Computed values

Ag2PrSi2 (1 1 0) surface [I4/mmm] by r2SCAN => vacuum work function 3.89 eV
Zn3CaO4 (1 0 -1) surface [Cm] by r2SCAN => surface energy γ 0.92 J/m²
MnIr2 [I4/mmm], (102) surface by r2SCAN+rVV10 => surface energy γ 2.90 J/m²
Rh2FeSe4 [C2/m] by Boltzmann equation in r2SCAN => relative coherence contribution to the lattice thermal conductivity at 300 K (r2SCAN) 5.52 %, mean relative phonon linewidth at 300 K (r2SCAN) 2.2 %
Nd2IrAg [P21/m], (20-1) surface by PBEsol => surface energy γ 0.97 J/m²
Ba2OTe [P4/nmm] by G0W0 with spin-orbit coupling => calculated band-gap energy 3.13 eV; vs expt.: optical gap 2.93 eV (for light polarised perpendicular to c, at an unstated temperature, by optical absorption, on a thin flake of a single crystal)
InMg2AgS4 [Cm] by r2SCAN => κ_L along the highest-κ direction at 300 K (r2SCAN, BTE) 2.55 W m-1 K-1
Yb2V2O7 [Fd-3m] by r2SCAN => ρ_calc 7.60 g/cm³, decomposition energy (negative if stable) 36 meV/atom, cohesive energy E_c 6.09 eV atom⁻¹
Co4Fe5Ge [R-3m] by r2SCAN => modulus of rigidity 113 GPa, modulus of elasticity 287 GPa
Nb5HfC4 (1 1 -2) surface [C2/m] by r2SCAN => vacuum work function 3.83 eV
CoFeMn6 [P4/mmm] by r2SCAN+DMFT at 600 K with a fixed double counting, paramagnetic, with an assumed rate for phonons => electrical resistivity at 600 K from dynamical mean-field theory 85 μΩ cm, DMFT thermopower in the paramagnetic state at 600 K 1 μV K⁻¹
MgCN2 [R-3m] by Boltzmann equation in r2SCAN => Wigner coherence term as a fraction of the total lattice thermal conductivity at 300 K (r2SCAN, Boltzmann transport) 1.05 %, max-to-min anisotropy ratio of the phonon thermal conductivity at 300 K from r²SCAN BTE calculations 1.22, minimum principal component of κ_ph(300 K) from the BTE at the r²SCAN level 23.76 W m-1 K-1, mean relative phonon linewidth at 300 K (BTE, r2SCAN) 1.11 %, average lattice thermal conductivity at 300 K from the Boltzmann transport equation with r2SCAN 25.48 W m-1 K-1
BaSiP2 [C2/c] by phonons at Γ and the response to a field (r2SCAN+rVV10) => ε_static as supplied to AMSET 21.7, effective polar optical phonon energy ħω_po 17 meV
Li4MnSn2Se7 [Cc] by r2SCAN => modulus of rigidity 13 GPa, modulus of elasticity 35 GPa
cadmium tetraphosphide [P21/c] by r2SCAN with independent particles and HSE06's gap, at long wavelengths => static birefringence Δn (IPA) 0.182, n(0) (IPA) 3.26
GaY5Te4 (3 1 0) surface [I4/m] by r2SCAN+rVV10 => vacuum work function 3.27 eV
MnZrSi2 (1 0 1) surface [Immm] by PBEsol => vacuum work function 3.40 eV
MoV3O6 [R3] by HSE06 with spin-orbit coupling where it matters, over all directions (remark: without spin-orbit coupling) => CBM effective mass 3.51 mₑ
In3ZrMg2 [P4/mmm], spin-orbit: if heavy by isotropic Eliashberg theory in r2SCAN => T_c (iso. Eliashberg, r2SCAN, incl. any SOC correction) 2.1 K
BaNa2GeO4 [I-42m] by r2SCAN => ρ_calc 4.49 g/cm³, decomposition energy (negative if stable) 12 meV/atom, cohesive energy E_c 4.66 eV atom⁻¹
AlTa3 [Pm-3n] by r2SCAN => magnetic moment 0.00 Bohr magnetons per atom
BaMg2P2 [P-3m1], temperature: 300 by PBEsol => κ_L along the c axis at 300 K from the phonon BTE with PBEsol 4.85 W m-1 K-1
CuCdAuSiTe4 [I-4] by HSE06+D3 => volume 28.0 A^3/atom
PtY2Se [Cmcm] by r2SCAN => modulus of rigidity 35 GPa, modulus of elasticity 94 GPa
Ag2SiS3 [P21/c], compare: mixture by BEEF-vdW => BEEF-vdW formation energy -0.391 eV atom⁻¹, formation energy uncertainty from the BEEF-vdW ensemble 0.069 eV atom⁻¹, spread in the energy relative to the mixture of competing phases 8 meV/atom, share of ensemble functionals that energetically favor it over the mixture of competing phases 11 %
T2-MgAl2C2 [P-3m1] by HSE06 => calculated direct gap E_g^dir 3.84 eV
Pd3Ge4 (10-14) surface [R-3m] by PBEsol => vacuum work function 4.59 eV
RhLiS2 [P-3m1] by r2SCAN => enthalpy of formation -0.97 eV atom⁻¹
ZnPtCe [Pnma] by r2SCAN+rVV10 => volume 20.2 A^3/atom
NbUCsO6 [P21/c] by r2SCAN => magnetic moment 0.00 Bohr magnetons per atom
InHg2AgTe4 [I-42m] by r2SCAN+rVV10 => bulk modulus B 44 GPa
Li2SiS3 [Cmc21] by r2SCAN+rVV10 => magnetic moment 0.00 Bohr magnetons per atom